Calculated properties

Compound  Space group  observed  Theory  Volume [Å³/atom]
DyIS  Pmmn, No. 59  -  r2SCAN+D4  34.5
O<sub>4</sub>SiSn<sub>2</sub>  Cmcm, No. 63  -  r2SCAN+rVV10  17.0
LaCuTe2  P3m1  -  r2SCAN+rVV10  30.2
(NO2)BF4  P1  (NO2)BF4 (P21/c): volume = 12.36 Å³/atom (100 K, diffraction)  optB86b-vdW  12.1
GeNiS  Cc, No. 9  -  r2SCAN  16.2
CuZn  Pnma, No. 62  CuZn (Pm-3m): volume = 12.77 Å³/atom (diffraction)  r2SCAN  12.4
rhombohedral KNbO3  R3m  KNbO3 (P4mm): volume = 12.98 Å³/atom (diffraction)  HSE06  13.0
AlSc<sub>2</sub>Tc  Fm-3m, No. 225  -  r2SCAN+rVV10  17.8